Computed values

* InBNAs (R3m): PBEsol (remark: doubtful: it includes the strain energy of another functional's geometry) enthalpy of formation -0.11 eV atom⁻¹
* Al3NAs2 (I-4m2): PBE V/N 18.2 Å³ per atom
* tin copper oxide SnCuO$_2$, two-dimensional crystal, uniaxial strain ε$_{yy}$ = -1.2%, y in-plane and ⊥ shortest lattice vector: revPBE+D3(BJ)+U (remark: doubtful) D(E) averaged from about 0.2 eV below to about 0.2 eV above E$_F$ 0.279 states/eV per atom
* In$_3$As$_2$Sb (Pm): PBE (remark: doubtful) Debye temperature from elastic constants 212.8 K
* orthorhombic Ni$_4$B$_3$, +1.6% biaxial strain parallel to (010): PBEsol D(E) averaged from about 0.4 eV below to about 0.4 eV above E$_F$ 0.333 states/eV per atom, energy difference ΔE with respect to the unstrained lattice 4.160 meV atom⁻¹, average in-plane normal stress (+ tensile, − compressive) 5.205 GPa
* CaF2-type nickel disilicide, [001] axis strained uniaxially by -1.5%: PET-OMAD-S (machine-learned potential) lowest optical-branch frequency at the BZ center (negative for an imaginary mode) 310.9 cm⁻¹
* tetragonal BaTiO3 (P4mm), -3% biaxial strain in the (100) plane: PBEsol (remark: without LO-TO splitting) highest-frequency Γ mode without LO–TO splitting 518 cm⁻¹ [experiment: unstrained BaTiO3 (P4mm): highest zone-centre phonon = 515 cm⁻¹ (single crystal, Raman)]
* Ti8BiO7 (Cmmm), +2.4% biaxial strain in the (001) plane: PBE (remark: doubtful) energy difference ΔE with respect to the unstrained lattice 13.16 meV atom⁻¹
* HgS (mercury(II) sulfide) (P6$_3$mc): r²SCAN V/N 26.1 Å³ per atom [experiment: HgS (F-43m): volume = 25.05 Å³/atom (diffraction)]
* strontium molybdenum nitride SrMoN$_2$ (P4/nmm), 20 GPa: PBEsol (remark: doubtful) maximum spin magnetic moment on a single atom 0.498 Bohr magnetons
* 2H-metallic silver, hcp (A3) input geometry: PBE V/N 17.9 Å³ per atom [experiment: volume = 17.81 Å³/atom (diffraction)]
* iron cobalt nickel boride FeCo$_2$NiB$_2$ (Cm), +2% biaxial strain parallel to (010): LDA total magnetic moment per atom 0.59 μ_B/atom
* Fe-Pt-Pd-Ni compound Fe$_2$PtPdNi$_4$ (Amm2), [001] axis strained uniaxially by -1.5%: PBEsol D(E) averaged from about 0.2 eV below to about 0.2 eV above E$_F$ 0.836 states/eV per atom, spin polarisation in the vicinity of the Fermi level -61.60 %, maximum spin magnetic moment on a single atom 2.951 Bohr magnetons, energy difference ΔE with respect to the unstrained lattice 1.389 meV atom⁻¹, uniaxial stress σ (positive in tension) -2.436 GPa
* infinite-layer CaFeO$_2$ (P4/mmm): PBEsol bulk elastic modulus 128 GPa
* rhombohedral InGaAl2O6 (R3, no. 146), -3.6% isotropic strain within the (10-10) plane: GW (G₀W₀@PBE) theoretical E$_g$ 5.49 eV
* WMoS$_2$Se$_2$ (P$\bar{6}$m2), [1$\bar{1}$00] axis strained uniaxially by +1%: GFN1-xTB (tight binding) (remark: doubtful: it relaxed to a cell whose proportions differ from the given one's by over 8%) theoretical E$_g$^dir 0.481 eV [experiment: WMoS2Se2 (alloy, P63/mmc): optical gap = 1.74 eV (nanostructure, UV-Vis absorbance)]
* tantalum niobium carbide TaNbC (P3m1), P3m1 ordering, 10% unlike pairs: PBE V/N 14.0 Å³ per atom
* LuSi$_2$NbO$_8$ (I$\bar{4}$m2), +3.6% biaxial strain parallel to (100): PBEsol theoretical E$_g$^dir 2.756 eV
* W$_2$TeSe$_3$, two-dimensional crystal: HSE06@PBE theoretical E$_g$ 2.00 eV
* RbI (Pm-3m), on the lattice of CsI: r²SCAN electron band mass 0.32 mₑ [experiment: unstrained RbI (phase not stated): electron mass = 0.72 m_e (polaron mass, at 5 K or lower, cyclotron resonance)]
* lithium gallium aluminum oxide Li$_2$GaAlO$_4$ (Pc), +3% biaxial strain parallel to (001): PBEsol V/N 10.9 Å³ per atom
* CaIrO3 (Cmcm), +1.6% biaxial strain in the (001) plane: PBEsol theoretical E$_g$ 0.00 eV [experiment: unstrained CaIrO3 (post-perovskite, Cmcm): band gap = 0.34 eV (resistivity)]
* SnSiC2 (P3m1), -2.4% biaxial strain in the (0001) plane: PBE hole conductivity effective mass (directional harmonic mean) 0.480 mₑ, energy difference ΔE with respect to the unstrained lattice 20.88 meV atom⁻¹, average in-plane normal stress (+ tensile, − compressive) -10.44 GPa
* Sr2HfZrO6 (Amm2): LDA mass per unit volume 6.578 g/cc, mean nearest-neighbor separation 2.136 Å, unit-cell edge length a 8.156 Å, lattice parameter b 5.764 Å, cell length c 5.810 Å, ⟨d⟩ from the Zr site to its 4 NNs 2.034 Å